Q: What does GGA-PBEsol give for orthorhombic ordered Ge1.5Si1.5C (Pmm2) (+3.6% equibiaxial strain in (001), other strain components zero) (remark: doubtful)?
A: The strain energy is 30.28 meV/atom.

Task: estimate the mBJ result for Pb6SSe3Te2 (Pm) (remark: doubtful).
Answer: CBM effective mass 0.18 mₑ

Task: estimate the LDA result for tetragonal ordered Cd0.2Zn0.8Te (I-4m2) (uniaxial [001] strain of +1%).
Answer: reciprocal of the direction-averaged inverse hole effective mass 0.170 mₑ, strain energy 0.343 meV/atom and σ (uniaxial, tension positive) 0.421 GPa

Task: estimate the GGA-PBEsol result for trigonal AlB2As2P (P3m1).
Answer: density 4.082 g/cm³, mean distance to the closest neighbouring atom 2.114 Å, a 3.467 Å, lattice parameter c 17.93 Å and average As-site bond length (first coordination sphere) 2.235 Å

Q: What does SevenNet-0 (machine-learned potential) give for orthorhombic InSn (C222)?
A: The formation energy from the elements is 0.0 eV per atom.

Q: What does HSE06@PBE give for a 2D sheet of Ge2PBr (uniaxial strain εxx = +1.2%, x ∥ shortest lattice vector)?
A: The theoretical band-gap energy is 1.6 eV.

Q: What does PET-MAD-S 1.6 (machine-learned potential) give for trigonal YSc2In3N6 (P3m1) (remark: without LO-TO splitting)?
A: The maximum zone-center phonon frequency (no LO-TO splitting) is 629 cm-1.

Task: estimate the r²SCAN result for CCr2 (P-3m1).
Answer: min. optical phonon freq. at Γ (imag. as negative) 261.6 cm-1

Q: What does HSE give for monoclinic HfSn2GeO8 (Pm) (using the HfTi2GeO8 cell parameters)?
A: The theoretical minimum vertical band gap is 4.155 eV.

Task: estimate the SevenNet-l3i5 (machine-learned potential) result for C54 TiSi2 (Fddd) (+1.5% biaxial strain in the (010) plane).
Answer: strain energy 6.250 meV/atom and avg. in-plane stress (+ = tension) 4.545 GPa

Task: estimate the MACE-MPA-0 (machine-learned potential) result for CaCuSe2 (P4/mmm).
Answer: formation energy from the elements -0.9 eV per atom

Q: What does r²SCAN give for SiSn (P3m1)?
A: The formation energy from the elements is 0.2 eV per atom.

Task: estimate the rev-vdW-DF2 result for Janus SnSSe (P3m1).
Answer: cell volume per atom 25 Å^3/atom

Task: estimate the r2SCAN+rVV10 result for rhombohedral ordered KCl0.5Br0.5 (R-3m) (-3% equibiaxial strain in (0001), other strain components zero).
Answer: theoretical band-gap energy 5.3 eV

Task: estimate the r²SCAN result for BeO (P42/mnm) (-2% biaxial strain in the (001) plane).
Answer: static dielectric constant 7
Experiment gives unstrained BeO (P63mc) a static permittivity of 6.7 (at 10 GHz).

Q: What does GGA-PBE give for B1 aluminum arsenide?
A: The cell volume per atom is 19 Å^3/atom.
Experiment gives AlAs (F-43m) a volume of 22.67 Å³/atom (diffraction).